cubic CdSe (space group F-43m)
functional: r²SCAN+D3(BJ)
bulk modulus B_0: 55 GPa
experiment: CdSe (wurtzite, P63mc): bulk modulus 53 GPa

InGaAlN3 (space group P3m1)
functional: PET-OMAD-S (machine-learned potential)
bulk modulus B_0: 164 GPa

Ga3BP4 (space group P-43m)
functional: PET-MAD-S 1.6 (machine-learned potential)
bulk modulus B_0: 95 GPa

GeSb2Se4 (space group R3m)
functional: rev-vdW-DF2
bulk modulus B_0: 38 GPa

SnPbSi4Ge6 (space group Cm)
functional: PET-OMat-S (machine-learned potential)
bulk modulus B_0: 58 GPa

Ge3Si3N8 (space group Cc)
functional: MACE-MPA-0 (machine-learned potential)
bulk modulus B_0: 183 GPa

Fe4Ni3 (space group C2/m)
functional: MACE-MPA-0 (machine-learned potential)
bulk modulus B_0: 186 GPa

B4AsN3 (space group P-43m)
functional: PET-OMAD-S+D3(BJ) (machine-learned potential)
bulk modulus B_0: 272 GPa